Computed values

compound	symmetry	theory	result	measured
ZrFe6Ge6	Immm	DFT (r2SCAN)	maximum local spin magnetic moment μ_spin within a sphere 2.52 Bohr magnetons; energy difference E_non-AM − EAM between the most stable non-altermagnetic and altermagnetic orders -165 meV per magnetic atom	ZrFe6Ge6 (P6/mmm): ordered moment = 1.96 μB (for Fe, 2 K, powder neutron diffraction)
(Br5)(AsF6)	C2/c	r2SCAN+rVV10	average electron effective mass 7.60 m_0	-
CaHfRh	P4/nmm	DFT (r2SCAN)	spectral reflectance R(λ) at 450 nm 39 %; spectral reflectance R(λ) at 550 nm 44 %; spectral reflectance R(λ) at 633 nm 57 %; spectral reflectance R(λ) at 650 nm 57 %	-
RbK3Mg2Ge2	Pm	DFT (r2SCAN)	formation energy -0.2 eV/atom	-